Computed values

PBEsol run on SrLiZn (P4/nmm), in the SrMgZn lattice (remark: without LO-TO splitting) finished: highest-frequency Γ mode without LO–TO splitting = 281 cm^-1
MACE-MPA-0 (machine-learned potential) run on YScPt₄Zn₆ (Immm) finished: heat of formation = -0.71 eV atom⁻¹
SevenNet-0 (machine-learned potential) run on Cr3Si (Pm-3n) finished: heat of formation = -0.44 eV atom⁻¹; vs lab value: formation enthalpy = -33.7 kcal/mol (cubic)
r2SCAN+D3(BJ) run on aluminium antimonate (P2/c) (remark: doubtful: it includes the strain energy of another functional's geometry) finished: heat of formation = -2.35 eV atom⁻¹
r2SCAN run on ScAl₂BN₄ (Pm) finished: highest Γ-point phonon frequency of the simulation cell = 1020 cm^-1
PBEsol run on SrCuTeF (P4/nmm), +2.4% strain applied along the [100] axis finished: strain energy = 2.977 meV per atom, uniaxial tensile stress (negative in compression) = 1.983 GPa
r2SCAN run on Al₄PBiSb₂ (P4̄m2) finished: ρ = 4.452 g cm⁻³, average nearest-neighbor distance = 2.590 angstrom, cell parameter a = 4.274 angstrom, unit cell dimension c = 12.07 angstrom, ⟨d_NN⟩ (Bi site, 4-fold coordination) = 2.706 angstrom
MACE-MPA-0 (machine-learned potential) run on MnNi₅ (P4/mmm) (remark: not the ground state) finished: shear modulus (VRH average) = 87.22 GPa, modulus of elasticity (Hill average) = 223.2 GPa, elastic tensor component C11 = 308.3 GPa, elastic tensor component C12 = 44.25 GPa, elastic tensor component C13 = 138.3 GPa, elastic tensor component C33 = 268.3 GPa
HSE06 run on Nb₃Al₅ (Fmm2) finished: heat of formation = -0.22 eV atom⁻¹
PBEsol run on NbPd₄ (I4/m) finished: volume per atom = 14.9 A^3/atom
MACE-MPA-0 (machine-learned potential) run on Na2AgAsS4 (I-4) finished: K_0 = 26 GPa
PBEsol run on LuSb₂O₄Cl (P4/mmm), +1.6% isotropic strain within the (100) plane finished: volume per atom = 15.3 A^3/atom
PBEsol run on tantalum digermanide (P6₂22), at 10 GPa (remark: without LO-TO splitting) finished: highest-frequency Γ mode without LO–TO splitting = 272 cm^-1
HSE06 run on ScMgAl (Imma) finished: K_0 = 68 GPa
HSE06+BSE run on SnSiO₄ (I4̄), +1.5% isotropic strain within the (001) plane finished: binding energy E_bind of the lowest momentum-direct exciton = 1.556 eV, optical gap (lowest bright exciton) = 4.104 eV, BSE refractive index at 589 nm = 1.692
PBEsol run on Pb₂MgSnTe₄ (P2/m) finished: K_0 = 46 GPa
r2SCAN run on YAgHfS4 (Imma) finished: volume per atom = 23.4 A^3/atom
HSE06 run on α-VIr (Cmmm), -1% strain applied along the [100] axis finished: volume per atom = 13.4 A^3/atom; vs lab value: unstrained VIr (Cmmm): volume = 13.67 Å³/atom (diffraction)
r2SCAN run on zirconium(IV) silicate (Pnc2), in the TiSiO₄ lattice finished: computed direct gap E_g,dir = 5.060 eV
r2SCAN run on Cu3PTe4 (P-43m) finished: ρ = 5.910 g cm⁻³, average nearest-neighbor distance = 2.547 angstrom, cell parameter a = 5.903 angstrom, ⟨d_NN⟩ (Te site, 4-fold coordination) = 2.556 angstrom
r2SCAN run on PtCu₂Zn₃ (P4/mmm) finished: volume per atom = 13.0 A^3/atom
OFR2 run on Co₂TaSi₂ (I4/mmm) finished: electronic DOS in a window of about ±0.2 eV centered on the Fermi energy = 0.442 states/eV per atom
r2SCAN-L run on Ge₃Si₇ (R3m), (0001) plane strained biaxially by +1.5%, remaining dimensions unchanged finished: strain energy = 5.256 meV per atom, average in-plane stress (tensile positive) = 3.150 GPa
HISS run on HfPt₂S₅Se (P3m1) finished: computed E_gap = 0.90 eV